Task: estimate the PBEsol result for Ba3Ti2O7 in Fmm2 (+2% biaxial strain in the (001) plane, other dimensions held) (remark: doubtful).
Answer: direction-averaged hole mass m_h (harmonic mean) 1.469 m₀

Task: estimate the PBEsol result for Sr4Sb2O in No. 139 (on the lattice of Ca4Sb2O).
Answer: direction-averaged hole mass m_h (harmonic mean) 0.233 m₀

Q: What does PBE give for Ga4AlPAs4 in Cm (+2.25% biaxial strain in the (001) plane)?
A: The direction-averaged hole mass m_h (harmonic mean) is 0.128 m₀.

Q: What does BLYP give for KBiO2 in No. 166?
A: The direction-averaged hole mass m_h (harmonic mean) is 2.323 m₀.

Task: estimate the PBE+D3(BJ) result for β-trisilicon tetranitride (+1% biaxial strain in the (10-10) plane, other dimensions held).
Answer: direction-averaged hole mass m_h (harmonic mean) 0.985 m₀

Q: What does PBE give for Cd2Zn3S5 in No. 160 (+2.4% biaxial strain in the (0001) plane)?
A: The direction-averaged hole mass m_h (harmonic mean) is 0.367 m₀, the energy difference ΔE with respect to the unstrained lattice is 8.759 meV atom⁻¹ and the mean in-plane stress σ_∥ (positive = tensile) is 2.504 GPa.

Q: What does LDA give for Hf2SiGeO8 in No. 44?
A: The direction-averaged hole mass m_h (harmonic mean) is 1.689 m₀.

Task: estimate the r2SCAN result for ZrGeSi2O8 in No. 156.
Answer: direction-averaged hole mass m_h (harmonic mean) 1.837 m₀

Task: estimate the PW91 result for Cu3TaAs2I2 in No. 35 (+1.5% biaxial strain in the (010) plane, other dimensions held).
Answer: direction-averaged hole mass m_h (harmonic mean) 0.521 m₀, energy difference ΔE with respect to the unstrained lattice 2.713 meV atom⁻¹ and mean in-plane stress σ_∥ (positive = tensile) 1.073 GPa

Task: estimate the r2SCAN result for BCT-zinc monoxide.
Answer: direction-averaged hole mass m_h (harmonic mean) 0.529 m₀ and temperature of fusion (T_fus) 1946 K
Experimentally, ZnO (wurtzite, P63mc) has a hole mass of 0.59 m_e (single value) and a melting point of 2248 K (bulk).

Q: What does PBEsol give for Hf3SnO8 in No. 115 (at 4 GPa)?
A: The direction-averaged hole mass m_h (harmonic mean) is 1.522 m₀.

Q: What does BLYP give for TaVO5 in No. 10 (at 15 GPa)?
A: The direction-averaged hole mass m_h (harmonic mean) is 2.221 m₀.

Q: What does PBE give for ScGa2AlO6 in No. 8 (remark: doubtful)?
A: The direction-averaged hole mass m_h (harmonic mean) is 4.767 m₀.

Q: What does WC give for Sc5InN6 in P2/m (+2.4% biaxial strain in the (001) plane)?
A: The direction-averaged hole mass m_h (harmonic mean) is 0.409 m₀.

Q: What does rev-vdW-DF2 give for SrSnO3 in Pm-3m (at 20 GPa)?
A: The direction-averaged hole mass m_h (harmonic mean) is 0.962 m₀.

Task: estimate the AM05 result for Ge3Si3N8 in No. 146 (remark: doubtful).
Answer: direction-averaged hole mass m_h (harmonic mean) 1.422 m₀

Q: What does PBEsol give for PbTi2SnO6 in No. 99?
A: The direction-averaged hole mass m_h (harmonic mean) is 0.454 m₀, the G_Hill is 39.72 GPa, the modulus of elasticity (Hill average) is 100.7 GPa, the elastic constant C11 is 250.7 GPa and the elastic constant C12 is 57.71 GPa.

Q: What does optB88-vdW give for RbLiTa2O6 in Pmm2 (remark: doubtful)?
A: The direction-averaged hole mass m_h (harmonic mean) is 1.718 m₀.

Q: What does GFN1-xTB (tight binding) give for GeC5 in P3m1 (+2.4% biaxial strain in the (0001) plane)?
A: The direction-averaged hole mass m_h (harmonic mean) is 0.701 m₀, the energy difference ΔE with respect to the unstrained lattice is 18.99 meV atom⁻¹ and the mean in-plane stress σ_∥ (positive = tensile) is 15.99 GPa.

Q: What does PBEsol give for a sheet of InGaS2 (-1% biaxial strain in its plane) (remark: doubtful)?
A: The direction-averaged hole mass m_h (harmonic mean) is 2.578 m₀.

Q: What does r2SCAN give for GeSi5N8 in No. 6?
A: The direction-averaged hole mass m_h (harmonic mean) is 1.073 m₀.

Q: What does PBEsol give for Sr2CaF6 in No. 71 (at 10 GPa) (remark: doubtful)?
A: The direction-averaged hole mass m_h (harmonic mean) is 2.335 m₀.

Q: What does LDA give for wurtzite cadmium(II) selenide in No. 186 (at 2 GPa)?
A: The direction-averaged hole mass m_h (harmonic mean) is 0.179 m₀.
Experiment gives CdSe (P63mc) at ambient pressure a hole mass of 0.6 m_e.

Q: What does r2SCAN give for PbBi2SnO6 in No. 155 (at 6 GPa)?
A: The direction-averaged hole mass m_h (harmonic mean) is 0.400 m₀.

Task: estimate the PW91 result for Sc2GaAlO6 in No. 146.
Answer: direction-averaged hole mass m_h (harmonic mean) 1.629 m₀

Task: estimate the PBE+D4 result for a 2D sheet of Bi2InSbSe6.
Answer: direction-averaged hole mass m_h (harmonic mean) 0.840 m₀

Q: What does LAK give for LiLaSn2O6 in Pmm2 (remark: doubtful)?
A: The direction-averaged hole mass m_h (harmonic mean) is 1.937 m₀.

Q: What does PBEsol give for 4H-barium manganese trioxide in No. 194 (+3% biaxial strain in the (11-20) plane, other dimensions held) (remark: not the ground state)?
A: The direction-averaged hole mass m_h (harmonic mean) is 2.063 m₀, the highest spin moment of any atom is 2.437 μ_B and the mean in-plane stress σ_∥ (positive = tensile) is 8.663 GPa.
Experimentally, BaMnO3 (P63cm) has an ordered moment of 1.31 μB (for Mn, at 1.7 K, by neutron diffraction, on a powder).

Task: estimate the PBE result for InScZnO4 in No. 160 (+1.6% biaxial strain in the (11-20) plane, other dimensions held).
Answer: direction-averaged hole mass m_h (harmonic mean) 1.912 m₀

Task: estimate the r²SCAN+D3(BJ) result for a sheet of Sb2SSeI2.
Answer: direction-averaged hole mass m_h (harmonic mean) 2.560 m₀

Task: estimate the LDA result for Al3PAs2 in Imm2 (+1% uniaxial strain along [010]).
Answer: direction-averaged hole mass m_h (harmonic mean) 0.272 m₀, energy difference ΔE with respect to the unstrained lattice 0.783 meV atom⁻¹ and longitudinal stress in uniaxial tension (+) or compression (−) 1.161 GPa

Q: What does r2SCAN give for TiOsTe in No. 216?
A: The direction-averaged hole mass m_h (harmonic mean) is 0.435 m₀, the G_Hill is 69.18 GPa, the modulus of elasticity (Hill average) is 183.0 GPa, the elastic constant C11 is 262.2 GPa and the elastic constant C12 is 126.7 GPa.